Simulation summary

[DFT (r2SCAN)] V2Cr4C3N3 (space group P3m1): C33 = 873.5 GPa, C44 = 251.8 GPa, Poisson's ratio νH in the Hill approximation = 0.220, longitudinal sound velocity vl (polycrystalline) = 10.26 km/s, transverse acoustic velocity vT in polycrystalline form = 6.150 km/s, Debye characteristic temperature from elastic data = 1001 K
[PBEsol+DMFT] Fe3MnNi3Pt (space group Imm2, No. 44), -0.5% biaxial strain in the (001) plane: largest paramagnetic-state d-shell local moment at long times = 3.428 Bohr magnetons, max. instantaneous d moment = 3.618 Bohr magnetons
[HSE06+D3(BJ)] Pt3SSe5 (space group P31m, No. 157), +1% uniaxial strain along [11-20] (remark: doubtful: it relaxed to a cell whose proportions differ from the given one's by over 8%): calculated band gap = 0.00 eV
[DFT (r2SCAN)] Hf3N8Ta5 (space group Amm2, No. 38): bulk modulus B = 323 GPa
[PET-OMat-S (machine-learned potential)] Cu2InLaTe4 (space group P2/m, No. 10): min. optical phonon freq. at Γ (imag. as negative) = 30.53 cm-1
[DFT-PBEsol] GaAl2PAs2 (space group Imm2), -1% biaxial strain in the (100) plane (remark: without LO-TO splitting): ω_max(Γ) = 435 cm-1
[DFT-PBEsol] Fe2Nb3Ni (space group I4/mmm, No. 139): formation energy from the elements = -0.05 eV per atom
[DFT (r2SCAN)] Ag3Ca4Ge (space group R-3m, No. 166), -1.6% uniaxial strain along [11-20]: density of states within about 0.2 eV of the Fermi energy = 0.415 states/eV per atom, strain-induced change in total energy = 1.342 meV/atom, uniaxial stress (tension positive) = -1.055 GPa
[DD-RSH-CAM] rhombohedral perovskite potassium niobate, -4.5% biaxial strain in the (11-20) plane, other dimensions held: calculated lowest direct band-gap energy E_dir = 5.328 eV
[DFT (r2SCAN)] Co3Mn2Sn (space group P-3m1, No. 164): density of states within about 0.2 eV of the Fermi energy = 0.514 states/eV per atom, spin polarization near the Fermi level = 17.33 %, largest single-site spin moment (m_max) = 3.309 Bohr magnetons
[DFT (r2SCAN)] Mg2As2O7 (space group P-1): mean atomic volume = 11.9 Å³ per atom; vs measured: Mg2As2O7 (C2/m): volume 11.77 Å³/atom (diffraction)
[DFT (LDA)] Ti2CGe MAX phase (space group P63/mmc): density of states within about 0.2 eV of the Fermi energy = 0.407 states/eV per atom
[CAM-B3LYP] F2O6P2Ti (space group P-3, No. 147), at 0.5 GPa: calculated lowest direct band-gap energy E_dir = 7.830 eV
[rev-vdW-DF2] Nb2S5Se3W2 (space group P3m1, No. 156), at 3 GPa: density of states within about 0.4 eV of the Fermi energy = 0.455 states/eV per atom
[DFT (r2SCAN)] CoIrNb2Ni8 (space group P-4m2, No. 115), +1.6% uniaxial strain along [100]: density of states within about 0.4 eV of the Fermi energy = 0.751 states/eV per atom, spin polarization near the Fermi level = -23.34 %, largest single-site spin moment (m_max) = 1.834 Bohr magnetons
[DFT (r2SCAN)] BaO12Sr3Zr4 (space group P-42m, No. 111): mean atomic volume = 14.2 Å³ per atom
[DFT-PBEsol] RbKZnS (space group F-43m): mass per unit volume = 3.152 g/cm3, average nearest-neighbor distance ⟨dNN⟩ = 3.361 Å, unit-cell parameter a = 7.763 Å, mean bond length between the S site and its 8 nearest neighbours = 3.361 Å
[DFT-PBEsol] HfW2 (space group P6_3/mmc, No. 194): density of states within about 0.4 eV of the Fermi energy = 0.529 states/eV per atom, Hill-averaged shear modulus GH = 93.93 GPa, modulus of elasticity (Hill average) = 248.5 GPa, C11 = 378.0 GPa, C12 = 165.2 GPa, C13 = 161.8 GPa
[LAK] Au4RuSc5 (space group P4/mmm, No. 123) (remark: doubtful: it includes the strain energy of another functional's geometry): formation energy from the elements = -0.76 eV per atom
[WC] hexagonal tungsten carbide: mean atomic volume = 10.3 Å³ per atom; vs measured: volume 10.38 Å³/atom (diffraction)
[DFT (r2SCAN)] Nb2Fe2In (space group P4/mbm): formation energy from the elements = 0.19 eV per atom
[PET-OMat-S (machine-learned potential)] tetragonal triuranium silicide, +2.4% biaxial strain in the (100) plane: mean atomic volume = 19.7 Å³ per atom; vs measured: unstrained U3Si (I4/mcm): volume 19.77 Å³/atom (diffraction)
[vdW-DF-C09] AsB3P3Sb (space group Cm, No. 8), on the lattice of AlB3P3As: density of states within about 0.2 eV of the Fermi energy = 0.173 states/eV per atom
[MACE-MPA-0 (machine-learned potential)] Co3FePd (space group P-1, No. 2), P-1 order with 62% unlike pairs: ΔE relative to the Cm configuration = -5.494 meV/atom
[hybrid DFT (HSE06)] Al5NiTaTi (space group P2, No. 3): calculated band gap = 0.00 eV
[hybrid DFT (HSE06)] CuInSnTe4 (space group I-4): mass per unit volume = 5.768 g/cm3, average nearest-neighbor distance ⟨dNN⟩ = 2.679 Å, unit-cell parameter a = 6.134 Å, lattice constant c = 12.36 Å, mean bond length between the Cu site and its 4 nearest neighbours = 2.632 Å
[r²SCAN+D3(BJ)-ATM+SOC] Ag2F2SeSr2Te (space group Cmm2, No. 35) (remark: doubtful: it includes the strain energy of another functional's geometry): ΔE relative to the P4mm configuration = 2.317 meV/atom
[hybrid DFT (HSE06)] Ti2GeSiO8 (space group I-4): calculated band gap = 4.19 eV
[DFT (LDA)] α-CV2: calculated band gap = 0.00 eV; vs measured: VC0.5 (alloy, orthorhombic, Pbcn): band gap 0 eV (a metal, no gap)
[optB88-vdW] Pb2SbTe2Se (space group Pm): mean atomic volume = 35.3 Å³ per atom
[MS-PBEl] Ga3TiV2 (space group Cmmm, No. 65): density of states within about 0.2 eV of the Fermi energy = 0.483 states/eV per atom
[MN12-SX] PdTa (space group P4/nmm, No. 129): density of states within about 0.2 eV of the Fermi energy = 0.359 states/eV per atom, mean Fermi speed = 6.872 10⁵ m/s